Calculated properties

When tetragonal ordered Hf0.5Zr0.5O2 [P-4m2, #115] (biaxial ε∥ = +0.8%, (001) plane) is calculated with GGA-PBEsol, the volume is 11.1 Å³ per atom.
We ran MACE-MPA-0 (machine-learned potential) on monoclinic TiZrBiKO6 [Cm, #8] and found that its volume is 17.8 Å³ per atom.
When orthorhombic TiHfPb2S6 [Pmm2, #25] is calculated with SevenNet-0 (machine-learned potential) (remark: doubtful: it relaxed to a cell whose proportions differ from the given one's by over 8%), the volume is 24.2 Å³ per atom.
We ran optB88-vdW on trigonal SnCuAg2 [P3m1, #156] (at 8 GPa) and found that its volume is 17.4 Å³ per atom.
We ran LDA on rhombohedral AlZn2Li2Sb [R3m, #160] ([0001] axis strained uniaxially by -1%) and found that its volume is 17.4 Å³ per atom.
We ran MS2 on zinc-blende CdS and found that its volume is 25.4 Å³ per atom. In the lab, CdS (F-43m) shows a volume of 24.81 Å³/atom (diffraction).
We ran LDA on 2H-WSe2 (biaxial ε∥ = +1.2%, (0001) plane) and found that its volume is 19.8 Å³ per atom. As measured, unstrained WSe2 (P63/mmc) has a volume of 20.15 Å³/atom (diffraction).
We ran PBE+D3(BJ) on orthorhombic B2NAs [Pmm2, #25] and found that its volume is 12.6 Å³ per atom.
We ran revPBE+U on rhombohedral GaCuO2 [R3m, #160] and found that its volume is 13.0 Å³ per atom. In experiments on GaCuO2 (R-3m), the volume is 11.32 Å³/atom (diffraction).
When orthorhombic ZrPbO3 [Amm2, #38] (biaxial ε∥ = +2.4%, (001) plane) is calculated with GGA-PBE, the volume is 15.4 Å³ per atom. In the lab, unstrained ZrPbO3 (Amm2) shows a volume of 14.36 Å³/atom (diffraction).
We ran GGA-PBE on alpha-Si3N4 [P31c] (+1.2% uniaxial strain along [0001]) and found that its volume is 10.7 Å³ per atom. In the lab, unstrained Si3N4 (P31c) shows a volume of 10.49 Å³/atom (diffraction).
When orthorhombic Cr4Ti4CN7 [Amm2, #38] is calculated with GGA-PBEsol, the volume is 9.0 Å³ per atom.
We ran Vashishta (force field) on 2H-SiC [P63mc, #186] and found that its volume is 10.2 Å³ per atom. Experiment gives SiC (P63mc) a volume of 10.34 Å³/atom (diffraction).
We ran GGA-PBEsol on Cu5NiSn2 [Amm2] (at 2.5 GPa) and found that its volume is 13.3 Å³ per atom.
We ran GGA-PBEsol on LaLuO3 [P3m1] (at 8 GPa) and found that its volume is 13.6 Å³ per atom.
We ran GGA-PBE on C54 TiSi2 [Fddd, #70] ([001] axis strained uniaxially by -2%) and found that its volume is 14.0 Å³ per atom. Experimentally, unstrained TiSi2 (Fddd) has a volume of 14.14 Å³/atom (diffraction).